Calculated properties

Formula & Symmetry & Case & Theory & Remark & Calculated energy gap [eV] & observed \\
\hline
Ba4Mg4CuAg3 & I4mm & - & HSE12s & - & 0.0 & - \\
ThAg$_{2}$Br$_{6}$ & P-31m, no. 162 & - & HSE06+D3(BJ) & - & 4.0 & - \\
Al$_{3}$In$_{2}$As$_{3}$P$_{2}$ & R3m, no. 160 & +1% biaxial strain in the (0001) plane & EV93 & - & 1.8 & - \\
GeSi7 & P3m1 & -1% biaxial strain in the (10-10) plane & WC & doubtful: the gap is so narrow that the bands may be crossed or inverted & 0.1 & - \\
Cd$_{2}$Mg$_{2}$Se$_{3}$Te & Cm, no. 8 & - & B1WC & - & 0.7 & - \\
BaSrTa$_{2}$N$_{2}$S$_{4}$ & I4mm & - & HISS & - & 1.2 & - \\
Zn$_{3}$HgMg$_{2}$Se$_{6}$ & P3m1, no. 156 & - & evGW0@r2SCAN & - & 1.5 & - \\
NbTaK$_{2}$O$_{6}$ & Imm2, no. 44 & +2% biaxial strain in the (010) plane, other dimensions held & DD-r2SCANH+SOC & - & 4.5 & unstrained KTa0.5Nb0.5O3 (alloy): band gap = 3.6 eV \\
SrAg2GaSn & I4mm & - & DFT-HSE06 & - & 0.0 & - \\
ZnCuRuZr & Pmmm, no. 47 & - & WC & - & 0.0 & - \\
Zn$_{2}$SiGeSe$_{6}$ & R3, no. 146 & +1.5% uniaxial strain along [0001], other dimensions held & rVV10 & - & 0.0 & - \\
Na2O & Fm-3m & - & PBE0 & - & 4.2 & - \\
Ca3La2 & R-3m & at 8 GPa & DFT-HSE06 & - & 0.0 & - \\
beta-HgS & - & - & N12-SX & - & 0.4 & HgS (F-43m): optical gap = 0.54 eV (film, absorption edge from transmission and reflection) \\
AuGeAs & R3m, no. 160 & - & DFT-HSE06 & - & 1.1 & - \\
Ba$_{2}$NF & R-3m, no. 166 & - & DFT-HSE06 & - & 1.9 & - \\
HZnOF & Pnma, no. 62 & +3% shear strain between [100] and [010] & DFT-HSE06 & - & 4.8 & unstrained HZnOF (Pna21): optical gap = 3.25 eV (298 K, indirect transition assumed, UV-Vis Tauc plot) \\
ZrHf$_{3}$Ge$_{4}$Sb$_{4}$ & I4mm, no. 107 & at 4 GPa & AM05 & - & 0.0 & - \\
AlAuInSc & Pmmm, no. 47 & on the lattice of ScInGaAl & DFT-HSE06 & - & 0.0 & - \\
Sn$_{4}$SSe$_{2}$Te & Cmmm, no. 65 & - & HISS & - & 0.0 & - \\
NiAuCaGe$_{2}$ & I-4m2, no. 119 & - & DFT-HSE06 & - & 0.0 & - \\
Cu$_{5}$Au & P-62m, no. 189 & on the lattice of AuZn5 & DFT-HSE06 & - & 0.0 & - \\
ordered GeS$_{0.25}$Se$_{0.25}$Te$_{0.5}$ & R$\bar{3}$m & - & DFT-HSE06 & - & 0.5 & - \\
Mg$_{5}$S$_{3}$Se$_{2}$ & Cm, no. 8 & -1.2% biaxial strain in the (001) plane & DD-PBE0 & - & 4.5 & - \\
Al$_{3}$GaSb$_{4}$ & P3m1, no. 156 & - & DFT-HSE06 & - & 1.1 & - \\
V8Ir & I4/mmm & - & DFT-r2SCAN & - & 0.0 & - \\
GaYNa$_{2}$S$_{4}$ & I-4, no. 82 & - & HISS & - & 4.6 & - \\
stannite SnCdCu$_{2}$Te$_{4}$ & - & - & DFT-HSE06 & - & 0.7 & - \\
Hg$_{3}$ZnTe$_{4}$ & P-43m, no. 215 & - & r2SCAN50 & - & 2.6 & - \\
Ga3Al2As3P2 & Cm & - & GW (G0W0 from PBEsol) & - & 1.9 & - \\
Lu2NS & P63/mmc & - & DFT-r2SCAN & - & 0.0 & - \\
Lu$_{2}$YF$_{3}$Br$_{6}$ & C2/m, no. 12 & +1% uniaxial strain along [001] & CAM-B3LYP+SOC & - & 7.7 & - \\